Calculations on MgIn2Se4 (I422) with GW (G0W0 from r2SCAN) yield a calculated minimum direct band gap of 0.900 eV. With HSE06, we obtain for rhombohedral Cd3Mg2S3Se2 (R3m, rhombohedral) (biaxial ε_∥ = -3%, (0001) plane) a calculated minimum direct band gap of 1.764 eV, an E_strained − E_unstrained of 14.32 meV/atom and a direction-averaged in-plane stress σ_ip (positive for tension) of -3.029 GPa. With PBEsol, we obtain for CsCdAs (P4/nmm) (remark: doubtful: the gap is so narrow that the bands may be crossed or inverted) a calculated minimum direct band gap of 0.217 eV. With HSE03, we obtain for rhombohedral MgGe2Zn4O7 (R3m, rhombohedral) a calculated minimum direct band gap of 1.219 eV. With HSE06, we obtain for monoclinic MnBa2H7 (Cm, monoclinic) a calculated minimum direct band gap of 2.885 eV, a VRH shear modulus G of 13.94 GPa, a Hill-averaged Young's modulus of 37.55 GPa, a ν_VRH of 0.347, a longitudinal acoustic velocity (polycrystalline average) of 3.728 km s⁻¹ and a S-wave velocity of the polycrystalline material of 1.805 km s⁻¹. With PBEsol+D3(BJ), we obtain for rhombohedral Al2Ga3PAs4 (R3m, rhombohedral) (-2.4% [11-20] uniaxial strain) a calculated minimum direct band gap of 0.928 eV. With TASK, we obtain for NaMg2AlSe4 (I-42m) a calculated minimum direct band gap of 5.030 eV. With HSE06, we obtain for CdSiF6 (R-3) a calculated minimum direct band gap of 7.620 eV. With DD-RSH-CAM, we obtain for tetragonal perovskite HfSrO3 (biaxial ε_∥ = +3%, (001) plane) a calculated minimum direct band gap of 6.880 eV. In experiments on HfSrO3 (Pnma), the band gap is 6.1 eV (film, spectroscopic ellipsometry). With BLYP, we obtain for corundum-type Ga2O3 (under biaxial strain of -3.6% in the (10-10) plane, other dimensions fixed) a calculated minimum direct band gap of 2.694 eV. In experiments on unstrained Ga2O3 (corundum, R-3c), the smallest direct gap is 5.32 eV. With HSE06, we obtain for Cd6Te5Se (Cm) a calculated minimum direct band gap of 1.355 eV. With optPBE-vdW, we obtain for HP-clinoenstatite MgSiO3 (8 GPa) a calculated minimum direct band gap of 5.091 eV. Experiment gives MgSiO3 (enstatite, Pbca) at ambient pressure a band gap of 8.8 eV (300 K, normal-incidence specular reflectance). With r2SCAN0, we obtain for wurtzite ZnTe (under uniaxial strain of +1.5% in the [11-20] direction, other dimensions fixed) a calculated minimum direct band gap of 3.131 eV. Measurements on ZnTe (P63mc) find a band gap of 2.3 eV (nanostructure, micro-photoluminescence of single nanowires at room temperature). Calculations on rhombohedral Te2Se (R3m, rhombohedral) (under biaxial strain of +2.4% in the (0001) plane, other dimensions fixed) with HSE06+D3(BJ) yield a calculated minimum direct band gap of 0.912 eV. With DD-RSH-CAM, we obtain for Au2HgSiSSe3 (Cm) a calculated minimum direct band gap of 1.869 eV. Calculations on rhombohedral Be2Cd3S4Se (R3m, rhombohedral) with r2SCAN yield a calculated minimum direct band gap of 1.256 eV.